Co21Al2B6 (Fm-3m) by r²SCAN -> calculated band gap 0.00 eV
Dy3AsS2 (Immm, orthorhombic) by r²SCAN (remark: 4f levels left out) -> calculated band gap 0.00 eV
cadmium silicon diphosphide chalcopyrite by HSE06 -> calculated band gap 2.01 eV; vs observed: band gap 2.2 eV (chalcopyrite, 298 K)
CsCuO (Cmcm) by HSE06 -> calculated band gap 2.25 eV
MgB2O4 (magnesium metaborate) (C2/c, monoclinic) by r2SCANh -> calculated band gap 8.69 eV
Dy6InS4 (Cmcm) by r²SCAN (remark: 4f levels left out) -> calculated band gap 0.00 eV
Sr2SiO3Cl2 (I4/m, tetragonal) by HSE06 -> calculated band gap 6.69 eV
intermetallic CrAl3 (I4/mmm, tetragonal), without spin polarization by r²SCAN -> calculated band gap 0.00 eV
intermetallic ZrAuIn (P-62c, hexagonal) by HSE06 -> calculated band gap 0.00 eV
Sr2GaSbS5 (Pnma) by DD-r2SCANH with spin-orbit coupling -> calculated band gap 3.14 eV
La3CuSnSe7 (lanthanum copper tin selenide) (P63, hexagonal) by an optimally tuned hybrid with spin-orbit coupling -> calculated band gap 2.43 eV
RbOH (P21/m) by HSE06 -> calculated band gap 4.93 eV
Ag2MoTe4O12 (C2/c) by HSE06 -> calculated band gap 3.36 eV
Ba2LuNbO6 (barium lutetium niobium oxide) (Fm-3m, cubic) by DD-r2SCANH with spin-orbit coupling -> calculated band gap 5.33 eV
SrAg4Sb2 (R-3m) by r²SCAN -> calculated band gap 0.00 eV
NaZn2GaTe4 (sodium zinc gallium telluride) (I-42m, tetragonal) by HSE06 -> calculated band gap 1.98 eV
Ca2AlVO5 (calcium aluminum vanadium oxide) (Ima2, orthorhombic) by HSE06 -> calculated band gap 2.67 eV
NaBC (P63/mmc, hexagonal) by HSE06 -> calculated band gap 1.81 eV
rock-salt barium monotelluride (Fm-3m, cubic) by HSE06 -> calculated band gap 2.30 eV
SrBaSiSe4 (P21/m, monoclinic) by r2SCAN+rVV10 -> calculated band gap 2.60 eV
Be3Al2Si6O18 (P6/mcc) by HSE06 -> calculated band gap 7.23 eV; vs observed: band gap 8.9 eV (single crystal, 300 K, estimate from VUV reflection and luminescence excitation spectra)
Fe5Cr(PO4)6 (R3) by r2SCAN+U -> calculated band gap 1.33 eV
AlTiNbO6 (aluminum titanium niobium oxide) (Pc, monoclinic) by HSE06 -> calculated band gap 3.78 eV
Fe2ReAl (Fm-3m) by r²SCAN -> calculated band gap 0.00 eV
Ti4As3 (titanium arsenide) (I-43d, cubic) by r²SCAN -> calculated band gap 0.00 eV
intermetallic Cd2Zn (Fm-3m, cubic) by HSE06 -> calculated band gap 0.00 eV
NdSb3Te6 (R3m, rhombohedral) by HSE06 (remark: 4f levels left out) -> calculated band gap 0.67 eV
Ca3Y4O9 (R32) by HSE06 -> calculated band gap 5.39 eV
Co5Mn2SiB2 (P4/mbm, tetragonal) by r²SCAN -> calculated band gap 0.00 eV
tetragonal calcium titanium oxide perovskite by HSE06 -> calculated band gap 3.84 eV; vs observed: CaTiO3 (Pnma): band gap 3.51 eV (powder, 295 K, UV-vis)
CoSr4SbO8 (Cmmm, orthorhombic), without spin polarization by r²SCAN -> calculated band gap 0.88 eV
In3AgAs2S2 (P-4m2, tetragonal) by r2SCAN+rVV10 -> calculated band gap 0.18 eV